Computed values

Compound; Space group; Case; Theory; Remark; Result; measured
orthorhombic ZnCd₃TeS₃; #25; -; rSCAN; doubtful: it includes the strain energy of another functional's geometry; ΔH_f -0.7 eV/atom; -
tetragonal VTiCN; #99; -; MACE-MPA-0 (machine-learned potential); -; average volume per atom 9 Å³ per atom; -
trigonal W₄Mo₅; #164; -; DFT (PBEsol); -; average volume per atom 15 Å³ per atom; -
monoclinic HgSn₂Pb₂S₅; #8; -; r2SCAN+rVV10; -; ΔH_f -0.5 eV/atom; -
tetragonal GaAu₂Y₃; #123; under uniaxial strain of +1.5% in the [100] direction; MACE-MPA-0 (machine-learned potential); -; "strain energy 1.202 meV atom⁻¹; σ (uniaxial, tension positive) 1.079 GPa"; -
tetragonal Sb₂Te₃ (antimony tritelluride); #109; keeping the In₂Te₃ lattice; DFT-LDA; -; minimum optical phonon frequency ω_min at the Γ point (imaginary modes negative) -54.00 cm⁻¹; -
cubic Zn₃BeTe₄; #215; ε_biax = -3% in the (001) plane; TM; -; "strain energy 12.77 meV atom⁻¹; half-trace of the in-plane stress tensor (compression negative) -2.485 GPa"; -
rhombohedral W₂TaB₆; #166; -; HSE06 hybrid DFT; without LO-TO splitting; top zone-centre optical mode 913 cm⁻¹; -
orthorhombic AgSr₂; #58; -; HSE06 hybrid DFT; without LO-TO splitting; top zone-centre optical mode 119 cm⁻¹; -
trigonal NbTa₂Ti₃C₆; #164; -; PET-OMAD-S (machine-learned potential); without LO-TO splitting; top zone-centre optical mode 706 cm⁻¹; -
monoclinic In₂Sn₂Te₅; #8; -; DFT-LDA; -; mean density of states in a window of roughly ±0.2 eV centred on E_F 0.349 states/eV per atom; -
orthorhombic AlGa₂Sb₃; #22; -; DFT (PBEsol); -; average volume per atom 23 Å³ per atom; -
rhombohedral WSSe; #160; ε_biax = +0.5% in the (0001) plane; r2SCAN+D3(BJ); without LO-TO splitting; top zone-centre optical mode 422 cm⁻¹; WSSe (P3m1): highest zone-centre phonon = 422 cm⁻¹ (film, 1 layer, 10 K, Raman)
Li2BaCaAs2; P-3m1; -; DFT (PBEsol); -; θ_D^el 328.5 K; -
WRuIrCu; Pmmm; -; HSE06 hybrid DFT; -; "v_t (polycrystal) 2.685 km s⁻¹; θ_D^el 374.4 K"; -
trigonal Li₃FrS₂; #164; +2% (10-10) biaxial strain, out-of-plane dimension fixed; r2SCAN meta-GGA; without LO-TO splitting; top zone-centre optical mode 656 cm⁻¹; -
tetragonal AgLaBa₂F₈; #139; -; AM05; -; calculated minimum direct band gap 3.533 eV; -
trigonal RhNaSe₂; #164; -; PBEsol on HSE06 bands + spin-orbit coupling; -; "isotropically averaged electron mobility μ_e at 300 K 364.7 cm2/V·s; electron mobility perpendicular to the c axis at 300 K 432.0 cm2/V·s; electron mobility parallel to c at 300 K 230.0 cm2/V·s"; -
cubic GaIrFeHf; #216; -; TM; -; ΔH_f -0.6 eV/atom; -
SiC; Imm2; +3% biaxial strain in the (001) plane, other dimensions held; r2SCAN meta-GGA; -; "mean nearest-neighbor separation 1.795 angstrom; shortest Si–neighbor distance in the first coordination shell 1.926 angstrom; first-shell Si bond distance (max.) 1.971 angstrom"; -
tetragonal InCd₂AgS₄; #121; under an applied pressure of 1.5 GPa; r2SCAN meta-GGA; -; minimum optical phonon frequency ω_min at the Γ point (imaginary modes negative) 38.27 cm⁻¹; -
r-boron nitride; #160; +1.5% (0001) biaxial strain, out-of-plane dimension fixed; r2SCAN+rVV10; -; "strain energy 13.17 meV atom⁻¹; half-trace of the in-plane stress tensor (compression negative) 15.93 GPa"; -
SnSiO3; R-3; -; PET-OMat-S (machine-learned potential); -; "minimum optical phonon frequency ω_min at the Γ point (imaginary modes negative) 105.0 cm⁻¹; Tr(κ_L)/3 at 300 K 8.599 W/m·K; lattice contribution to the thermal conductivity normal to the c axis at 300 K 12.57 W/m·K; κ_L along the c axis at 300 K 0.660 W/m·K; Tr(κ_L)/3 at 300 K with zero isotopic mass variance 8.806 W/m·K"; -
Ga4Al3P3Sb4; R3m; +4.5% shear strain between [0001] and [1-100]; DFT (PBEsol); -; minimum optical phonon frequency ω_min at the Γ point (imaginary modes negative) 28.89 cm⁻¹; -